First-principles data

According to LDA+U, AuCrO<sub>2</sub> (C2/m) has a magnetic moment of 0.00 μB per atom.

According to LDA, Cs2TlNiF6 (Fm-3m) (at 15 GPa) has a magnetic moment of 0.10 μB per atom.

According to LDA, MnVO<sub>4</sub> (P2<sub>1</sub>/c) ((010) plane strained biaxially by +0.8%) has a magnetic moment of 0.58 μB per atom.

According to r²SCAN, L10 NiFe ((001) plane strained biaxially by -1.5%) has a magnetic moment of 1.72 μB per atom. In experiments on unstrained Fe0.5Ni0.5 (alloy, Fm-3m), the saturation moment per atom is 1.69 μB (experimental value quoted from Swartzendruber et al.).

According to LDA, VZrS<sub>2</sub>Se<sub>2</sub> (P3m1) (keeping the HfZrS<sub>2</sub>Se<sub>2</sub> lattice) has a magnetic moment of 0.17 μB per atom.

At the r²SCAN level, VSi<sub>3</sub>C<sub>4</sub> (P3m1) shows a magnetic moment of 0.11 μB per atom.

According to PBEsol0, Mg<sub>3</sub>FeSi<sub>2</sub>O<sub>8</sub> (Pmc2<sub>1</sub>) ((001) plane strained biaxially by +2%) has a magnetic moment of 0.29 μB per atom.

According to PBE+U, Sr<sub>3</sub>CaFe<sub>4</sub>O<sub>8</sub> (Pmmm) has a magnetic moment of 0.00 μB per atom.

At the GGA-PBEsol level, Fe<sub>7</sub>Co<sub>5</sub>Ni<sub>2</sub> (P2/m) shows a magnetic moment of 2.05 μB per atom.

According to GGA-PBEsol, Mn2Fe2N (Cmmm) (remark: doubtful) has a magnetic moment of 1.13 μB per atom.

According to r²SCAN, MnRhB<sub>2</sub>P<sub>2</sub> (Pm) has a magnetic moment of 0.37 μB per atom.

At the AM05 level, PdNi<sub>3</sub> (P4/mmm) (uniaxial strain ε = -1.2% along [110]) shows a magnetic moment of 0.56 μB per atom. When unstrained Ni0.75Pd0.25 (alloy, Fm-3m) is measured, the saturation moment per atom is 0.59 μB.